We ran revTPSS on ZrSi2 in Cmcm and found that its elastic constant C33 is 294 GPa, its elastic constant C44 is 118 GPa and its elastic constant C66 is 121 GPa.
When rhombohedral Sb in No. 166 is calculated with BEEF-vdW, the elastic constant C33 is 18.3 GPa, the elastic constant C44 is 18.3 GPa and the elastic constant C66 is 25.5 GPa. Experiment gives it a C33 of 45 GPa (single crystal, 295 K), a C44 of 39.5 GPa (295 K, quoted from Pace et al.) and a C66 of 34.2 GPa (single crystal, ultrasonic pulse echo).
When B2 TiNi in Pm-3m is calculated with AM05, the elastic constant C33 is 193 GPa, the elastic constant C44 is 53.3 GPa and the elastic constant C66 is 53.3 GPa. Measurements on it find a C44 of 40 GPa (B2).
When cubic SrGeO3 is calculated with revPBE, the elastic constant C33 is 256 GPa, the elastic constant C44 is 132 GPa and the elastic constant C66 is 132 GPa.
We ran PBEsol on chalcopyrite CuAlS2 in I-42d and found that its elastic constant C33 is 124 GPa, its elastic constant C44 is 49.8 GPa and its elastic constant C66 is 49.0 GPa.
We ran rev-vdW-DF2 on Al2SiO4(OH)2 in No. 62 and found that its elastic constant C33 is 260 GPa, its elastic constant C44 is 107 GPa and its elastic constant C66 is 93.7 GPa.
We ran optB88-vdW on Na2Mg(CO3)2 in R-3 and found that its elastic constant C33 is 105 GPa, its elastic constant C44 is 24.5 GPa and its elastic constant C66 is 66.1 GPa.
When ilmenite-type MgTiO3 is calculated with r2SCAN, the elastic constant C33 is 287 GPa, the elastic constant C44 is 87.2 GPa and the elastic constant C66 is 101 GPa.
When CaB6 in Pm-3m is calculated with r2SCAN+D3, the elastic constant C33 is 463 GPa, the elastic constant C44 is 46.5 GPa and the elastic constant C66 is 46.5 GPa.
When gray tin (Sn) is calculated with r2SCAN+D4, the elastic constant C33 is 68.2 GPa, the elastic constant C44 is 33.3 GPa and the elastic constant C66 is 33.3 GPa. Experiment gives it a C44 of 36.2 GPa (gray tin).
When pyrope (Mg3Al2Si3O12) is calculated with SCAN, the elastic constant C33 is 309 GPa, the elastic constant C44 is 92.4 GPa and the elastic constant C66 is 92.4 GPa. Experiment gives it a C44 of 90 GPa (pyrope, garnet, single crystal, 298 K).
We ran revPBE on LiF in No. 225 and found that its elastic constant C33 is 89.4 GPa, its elastic constant C44 is 56.6 GPa and its elastic constant C66 is 56.6 GPa. Experiment gives it a C44 of 63.5 GPa (NaCl structure, single crystal, 298 K, adiabatic, ultrasonic).
When B1 NaCl is calculated with B3LYP, the elastic constant C33 is 46.8 GPa, the elastic constant C44 is 13.4 GPa and the elastic constant C66 is 13.4 GPa. As measured, it has a C44 of 12.87 GPa (cubic, single crystal, 298 K) and a C66 of 12.8 GPa (single crystal).
When wurtzite GaN in P63mc is calculated with RPBE, the elastic constant C33 is 337 GPa, the elastic constant C44 is 87.0 GPa and the elastic constant C66 is 102 GPa. As measured, it has a C33 of 389.9 GPa (wurtzite, single crystal, 303 K, resonant ultrasound spectroscopy with laser-Doppler interferometry), a C44 of 105 GPa (wurtzite) and a C66 of 123 GPa.
We ran RPBE on Na3Li(SO4)2·6H2O in No. 161 and found that its elastic constant C33 is 42.3 GPa, its elastic constant C44 is 10.5 GPa and its elastic constant C66 is 10.9 GPa.
When o-Fe7C3 in No. 62 is calculated with r2SCAN+D3, the elastic constant C33 is 416 GPa, the elastic constant C44 is 103 GPa and the elastic constant C66 is 72.0 GPa.